First-principles data

DFT-LDA gives MnFeHfGa2 in I-4m2, no. 119 a cell volume per atom of 14.2 Å^3/atom.
GGA-PBEsol predicts that BaAg2SiO3Se in Cmm2, no. 35 has a cell volume per atom of 17.5 Å^3/atom.
DFT-LDA gives KTiTe2 in R3m (remark: doubtful) a cell volume per atom of 26.9 Å^3/atom.
r²SCAN+rVV10 gives Mo2VReTe8 in Imm2, no. 44 ((010) plane strained biaxially by -1%) a cell volume per atom of 25.2 Å^3/atom.
optB88-vdW gives NbOs3 in Pm-3m, no. 221 a cell volume per atom of 15.1 Å^3/atom.
rev-vdW-DF2 gives HfSn2Se3S3 in R3, no. 146 a cell volume per atom of 24.8 Å^3/atom.
r²SCAN gives K2InBiCl6 in R3, no. 146 a cell volume per atom of 33.9 Å^3/atom.
HSE06+D3 predicts that C6H14N2 in P21/c, no. 14 ((001) plane strained biaxially by +0.75%) has a cell volume per atom of 7.7 Å^3/atom. In experiments on unstrained C6H14N2 (P21/c), the volume is 8.18 Å³/atom (220 K, diffraction).
PET-OMat-S (machine-learned potential) gives PtPd2NiGe4 in Pm, no. 6 (+3% axial strain in the [001] direction) a cell volume per atom of 16.2 Å^3/atom.
GGA-PBEsol predicts that MoAu8 in I4/mmm, no. 139 has a cell volume per atom of 16.9 Å^3/atom.
SevenNet-l3i5 (machine-learned potential) predicts that Pb5ZnS3Te3 in P3m1, no. 156 has a cell volume per atom of 30.0 Å^3/atom.
r²SCAN predicts that Ag3TeSe4 in Cmmm, no. 65 has a cell volume per atom of 22.0 Å^3/atom.
r²SCAN gives Bi2GeO5 in Cmc21 (+3% biaxial strain in the (001) plane) a cell volume per atom of 15.4 Å^3/atom. Experiment gives unstrained Bi2GeO5 (Cmc21) a volume of 14.46 Å³/atom (diffraction).
MACE-MPA-0 (machine-learned potential) gives Pb5STe4 in Imm2, no. 44 a cell volume per atom of 34.2 Å^3/atom.
DFT-LDA predicts that AuO2F in C2221 (remark: doubtful: it relaxed to a cell whose proportions differ from the given one's by over 8%) has a cell volume per atom of 12.7 Å^3/atom.
B1WC predicts that InAlB2As4 in I-42m, no. 121 has a cell volume per atom of 18.7 Å^3/atom.
DFT-LDA gives GeSc4Se7 in P-3m1, no. 164 a cell volume per atom of 22.2 Å^3/atom.
GGA-PBEsol gives TaPt2Al5 in I4/mmm, no. 139 a cell volume per atom of 15.2 Å^3/atom.
r²SCAN+D3(BJ) gives Nb3TeI7 in P3m1, no. 156 a cell volume per atom of 32.1 Å^3/atom.
DFT-LDA predicts that Mn2CuGa in P4/mmm, no. 123 has a cell volume per atom of 11.7 Å^3/atom.
PET-OMat-S (machine-learned potential) gives BaMg2LaFe in Imma, no. 74 (chemically ordered, Imma) a cell volume per atom of 28.7 Å^3/atom.
MACE-MPA-0 (machine-learned potential) gives ZrMnGe in I4/mmm, no. 139 a cell volume per atom of 16.8 Å^3/atom.
GGA-PBEsol predicts that Hf3Nb3Pt2 in Pmm2 (-1.5% uniaxial strain along [010]) has a cell volume per atom of 17.7 Å^3/atom.
MACE-MPA-0 (machine-learned potential) gives SiO2 in P212121 (-0.5% biaxial strain in the (001) plane) a cell volume per atom of 15.4 Å^3/atom. Experimentally, unstrained SiO2 (P212121) has a volume of 15.57 Å³/atom (diffraction).
r²SCAN predicts that PtHgF6 in R-3, no. 148 (+1.6% axial strain in the [0001] direction) has a cell volume per atom of 14.1 Å^3/atom.
PET-OMat-S (machine-learned potential) predicts that Ag2PbSnO4 in P-6m2, no. 187 has a cell volume per atom of 17.4 Å^3/atom.
AM05 gives In3Ag2Co2Sb3 in P3m1, no. 156 (at 8 GPa) a cell volume per atom of 19.1 Å^3/atom.
MACE-MPA-0 (machine-learned potential) predicts that TlTaO3 in Fd-3m has a cell volume per atom of 15.6 Å^3/atom.
rVV10 gives 2H-TaSe2 in P63/mmc, no. 194 (-1.2% axial strain in the [1-100] direction) a cell volume per atom of 22.9 Å^3/atom. Measurements on unstrained TaSe2 (P63/mmc) find a volume of 21.58 Å³/atom (diffraction).
CHGNet 0.3.0 (machine-learned potential) gives Fe3CoMn2 in C2/m, no. 12 ((001) plane strained biaxially by -0.8%) a cell volume per atom of 10.5 Å^3/atom.
GGA-PBEsol predicts that In7NAs6 in R3m, no. 160 has a cell volume per atom of 26.3 Å^3/atom.
Stillinger-Weber (force field) gives CdZn3S4 in I-42m, no. 121 a cell volume per atom of 21.0 Å^3/atom.